Computed values

NaCa2Ga4 (Immm)
functional: optPBE-vdW
density of states N(E) averaged over approximately E_F ± 0.2 eV: 0.446 states/eV per atom

Ba5Ga5Sn (P-6m2), +3.6% biaxial strain in the (0001) plane
functional: r2SCAN+D3(BJ)
V/N: 32 Å³/atom

C₁₂H₄I₄O₂S₄ (P1̄, triclinic), 4.5 GPa
functional: HSE06+D3(BJ)
V/N: 14 Å³/atom
lab value: C12H4I4O2S4 (P-1) at ambient pressure: volume 17.76 Å³/atom (300 K, diffraction)

C₈H₈N₂O₂ (C2/c, monoclinic), 4.5 GPa
functional: HSE06+D3(BJ)
remark: without LO-TO splitting
highest Γ-point phonon frequency: 3278 cm^-1

HfCdCu₂Se₄ (Ama2, orthorhombic)
functional: SG4
remark: doubtful: it includes the strain energy of another functional's geometry
heat of formation: -0.5 eV atom⁻¹

layered perovskite MoSr₂O₄ (I4/mmm, tetragonal), [110]–[001] shear strain: +3.6%
functional: v2-sregTM
theoretical energy gap: 0.0 eV
lab value: unstrained MoSr2O4 (I4/mmm): band gap 0 eV (a metal, no gap)

KSbF₆ (R3̄, rhombohedral)
functional: DFT (PBEsol)
conduction-band effective mass: 0.85 m₀

Fe2InSi (P4/mmm)
functional: DFT (PBEsol)
incompressibility: 153 GPa

VSc₂AsO₈ (I4̄, tetragonal)
functional: HSE06+BSE
binding energy E_b of the lowest-energy direct exciton: 1.109 eV
optical reflectivity at a wavelength of 589 nm: 14.92 %
refractive index at 589 nm: 2.259

Sn₄PtIr₃Mn₄ (P4̄3m, cubic), ↑↑↓↓ spin order
functional: DFT (r2SCAN)
remark: doubtful
ΔE vs. the calculation with initially parallel spins: -77.40 meV per Mn atom

Gd₂BaSe₃ (P3̄m1, trigonal)
functional: PBEsol+SOC
remark: not the ground state
magnetic moment per atom: 2.3 μ_B/atom

Rh₄Zr₄SbAs₃ (P4̄3m, cubic), -0.75% [001] uniaxial strain
functional: DFT (PBEsol)
remark: doubtful
conduction-band effective mass: 0.32 m₀

Pt₃YB₂ (P6/mmm, hexagonal)
functional: HSE12s
theoretical energy gap: 0.0 eV

SnZn₂Ag₄SiO₈ (P1, triclinic)
functional: DFT (r2SCAN)
heat of formation: -1.3 eV atom⁻¹

Sc₂SeTe₂ (R3m, rhombohedral), -2.4% isotropic strain within the (0001) plane
functional: r2SCAN+rVV10
lattice constant a: 3.933 Å
unit-cell parameter c: 60.47 Å
theoretical density: 5.215 g/cm3
avg. NN distance r_NN: 2.790 Å
shortest bond length from Se to its first coordination sphere: 2.610 Å
maximum first-shell Se–neighbour separation r_max: 2.850 Å

SnIn₂Pt₆Sb (P6̄m2, hexagonal)
functional: DFT (r2SCAN)
V/N: 19 Å³/atom

C₁₄H₂₂Cl₂Cu₂N₄O₂ (P1̄, triclinic)
functional: DD-RSH-CAM
theoretical E_g^dir: 2.628 eV

ScTiPd6 (P4/mmm)
functional: DFT (r2SCAN)
remark: doubtful
density of states N(E) averaged over approximately E_F ± 0.2 eV: 0.503 states/eV per atom

CsScCuF6 (P312)
functional: DFT (PBEsol)
heat of formation: -2.9 eV atom⁻¹

GaCu₈ (I4/mmm, tetragonal), +2% [001] uniaxial strain
functional: PET-OMat-S (machine-learned potential)
V/N: 12 Å³/atom

SrMg2InGe (I4mm), at 1.5 GPa
functional: DFT (r2SCAN)
V/N: 25 Å³/atom

Al₅AgTi₄ (P4/mmm, tetragonal), +2.4% [001] uniaxial strain
functional: hybrid DFT (HSE06)
density of states N(E) averaged over approximately E_F ± 0.2 eV: 0.391 states/eV per atom

PtNbTa (P4/nmm, tetragonal)
functional: hybrid DFT (HSE06)
theoretical energy gap: 0.0 eV

Fe2Pt3Pd7 (C2/m), on the lattice of Fe2Pt3Ni7
functional: DFT (PBEsol)
density of states N(E) averaged over approximately E_F ± 0.4 eV: 0.914 states/eV per atom
spin polarization near the Fermi level: -17.94 %
G_H: 157.8 GPa
Hill-averaged Young's modulus: 430.6 GPa
max. atomic spin moment m_s: 2.988 Bohr magnetons
Poisson's ratio (Hill): 0.364

BiNaS₂ (R3m, rhombohedral), R3m atomic arrangement with 55% mixed pairs
functional: hybrid DFT (HSE06)
theoretical density: 4.956 g/cm3
avg. NN distance r_NN: 2.729 Å
lattice constant a: 8.030 Å
unit-cell parameter c: 21.32 Å

C₄Cl₃CoO₄Ge (R3, rhombohedral)
functional: HSE06+D3(BJ)
incompressibility: 8 GPa

LiIrSn2 (Cmcm)
functional: DFT (r2SCAN)
V/N: 20 Å³/atom

TaCo4Al5 (P4/mmm)
functional: HISS
density of states N(E) averaged over approximately E_F ± 0.2 eV: 0.224 states/eV per atom

C₁₆H₁₀HgN₄O₂ (P1̄, triclinic)
functional: r2SCAN+D3(BJ)
conduction-band effective mass: 1.04 m₀

Pt₅Yb (Cm, monoclinic)
functional: DFT (PBEsol)
V/N: 17 Å³/atom

Pd₃Hf₅ (P4/mmm, tetragonal)
functional: PET-OMat-S (machine-learned potential)
heat of formation: -0.5 eV atom⁻¹

SnAgMn₂Se₄ (I4̄2m, tetragonal)
functional: DFT (LDA)
density of states N(E) averaged over approximately E_F ± 0.2 eV: 0.569 states/eV per atom
max. atomic spin moment m_s: 4.296 Bohr magnetons